DFT results

crystal, space group, case, theory, remark, result, experiment
AgIn2AsSe2(100) surface, I-4m2, 10.7 Å thick film, DFT (r2SCAN), -, avg. NN distance rNN 2.600 Å; film thickness (nucleus to nucleus) 9.380 Å; shortest nearest-neighbor distance 2.511 Å, -
TaMoRu3Pt3, P-6m2, "silver incorporated on the ruthenium sublattice, substitution level 1/9", DFT (r2SCAN), -, density of states within about 0.4 eV of the Fermi energy 0.596 states/eV per atom, -
MnGaGe, P4/nmm, -, SOGGA, -, magnetization M 0.6 μ_B/atom, "saturation moment per atom = 0.5533 μB (4.2 K, saturation magnetization)"
Hf5Cu3, P4/mmm, -, DFT (r2SCAN), -, a-axis lattice constant 3.157 Å; c-axis length 14.51 Å, -
In3GaAs4(11-20) surface, P3m1, 8.4 Å thick film, HISS+SOC, -, E_vac − E_CBM 3.7 eV, -
HfTaSi(100) surface, P4/nmm, 11.3 Å thick film, DFT (r2SCAN), -, computed bandgap energy 0.0 eV, -
NiCu5, P-3m1, "(11-20) surface, 3.8 Å film", hybrid DFT (HSE06), doubtful, density of states within about 0.2 eV of the Fermi energy 0.281 states/eV per atom, -
MgPb2Se3, P-3m1, "neutral antisite lead on the selenium sublattice (site 4 of 4), relative to the pure elements, supercell of 48 atoms", DFT (r2SCAN), -, energy of formation 4.1 eV, -